Simulation summary

DFT-r2SCAN predicts that tetragonal CeFeSiN (P4/nmm) has a cell volume per atom of 14.9 Å³/atom.

r2SCAN+rVV10 predicts that monoclinic sodium scandium hafnium selenide (Na₂Sc₂HfSe₆) (C2/m) has a cell volume per atom of 24.2 Å³/atom.

DFT-r2SCAN predicts that rhombohedral K₂SnTe₃O₁₂ (R3̄m) has a cell volume per atom of 14.7 Å³/atom.

DFT-r2SCAN gives rhombohedral intermetallic Mg₄RhPt₂Au (R3̄m) a cell volume per atom of 15.7 Å³/atom.

r2SCAN+rVV10 predicts that monoclinic calcium gallium telluride (CaGa₆Te₁₀) (C2) has a cell volume per atom of 31.9 Å³/atom.

r2SCAN+rVV10 predicts that tetragonal Na₂HgSiS₄ (I4̄) has a cell volume per atom of 23.8 Å³/atom.

DFT-r2SCAN gives YMnPd6 (P4/mmm) a cell volume per atom of 16.1 Å³/atom.

r2SCAN+rVV10 gives triclinic PdSeIBr (P1̄) a cell volume per atom of 27.6 Å³/atom.

r2SCAN+rVV10 gives rhombohedral IrTe₂Cl (R3m) a cell volume per atom of 27.9 Å³/atom.

r2SCAN+rVV10 gives trigonal rubidium silver aluminum bromide (RbAgAl₂Br₈) (P3̄) a cell volume per atom of 30.9 Å³/atom.

DFT-r2SCAN gives hexagonal La₅Ge₃Se (P6₃/mcm) a cell volume per atom of 29.1 Å³/atom.

r2SCAN+rVV10 gives triclinic C₄H₁₂N₂O₈P₂Zn₂ (P1̄) a cell volume per atom of 8.6 Å³/atom.

DFT-r2SCAN gives tetragonal yttrium platinum germanide (YPt₂Ge₂) (P4/nmm) a cell volume per atom of 18.4 Å³/atom.

DFT-r2SCAN predicts that monoclinic intermetallic La₈RhAg₂ (C2/m) has a cell volume per atom of 31.6 Å³/atom.

DFT-r2SCAN predicts that rhombohedral intermetallic Sr₂Mn₂Cu₁₅ (R3̄m) has a cell volume per atom of 14.4 Å³/atom.

DFT-r2SCAN gives orthorhombic intermetallic Sr₄InAl₃ (Pmm2) a cell volume per atom of 34.5 Å³/atom.

r2SCAN+rVV10 gives monoclinic La₆GeAs₂Se₃ (C2/m) a cell volume per atom of 29.1 Å³/atom.

DFT-r2SCAN gives rhombohedral Ge(SO₄)₂ (R3) a cell volume per atom of 12.1 Å³/atom.

r2SCAN+rVV10 gives monoclinic rubidium indium neptunium bromide (Rb₂InNpBr₆) (P2₁/c) a cell volume per atom of 37.4 Å³/atom.

r2SCAN+U+rVV10 gives trigonal magnesium cobalt iodide (Mg₂CoI₆) (P3̄1m) a cell volume per atom of 33.4 Å³/atom.

DFT-r2SCAN predicts that monoclinic intermetallic Y₈RuGa₂ (C2/m) has a cell volume per atom of 26.8 Å³/atom.

DFT-r2SCAN predicts that hexagonal intermetallic Mg₃Ir₂In₃ (P6̄2m) has a cell volume per atom of 18.9 Å³/atom.

DFT-r2SCAN gives rhombohedral promethium bismuth oxide (Pm₆BiO₁₂) (R3̄) a cell volume per atom of 15.3 Å³/atom.

DFT-r2SCAN predicts that ZrNbSi (I4/mmm) has a cell volume per atom of 18.1 Å³/atom.

r2SCAN+rVV10 gives hexagonal cesium sodium bismuth antimonide (Cs₄Na₂BiSb) (P6̄m2) a cell volume per atom of 45.4 Å³/atom.

r2SCAN+U predicts that orthorhombic iron hafnium fluoride (FeHf₂F₁₁) (Ibam) has a cell volume per atom of 13.4 Å³/atom.

DFT-r2SCAN predicts that monoclinic calcium aluminum tantalum oxide (CaAlTaO₅) (C2/c) has a cell volume per atom of 12.6 Å³/atom. Measurements on CaAlTaO5 (P21/c) find a volume of 12.47 Å³/atom (170 K, diffraction).

DFT-r2SCAN predicts that tetragonal intermetallic Ti₂MoMn₃ (P4/mmm) has a cell volume per atom of 13.1 Å³/atom.

r2SCAN+rVV10 predicts that orthorhombic cesium silver vanadium selenide (CsAg₂VSe₄) (Ama2) has a cell volume per atom of 29.1 Å³/atom.

DFT-r2SCAN gives orthorhombic intermetallic Ni₁₄RhCu (Amm2) a cell volume per atom of 10.9 Å³/atom.

DFT-r2SCAN gives hexagonal intermetallic Y₃Rh₂Sn₃ (P6̄2m) a cell volume per atom of 22.8 Å³/atom.

DFT-r2SCAN predicts that Na3YNp2S6 (C2/m) has a cell volume per atom of 23.6 Å³/atom.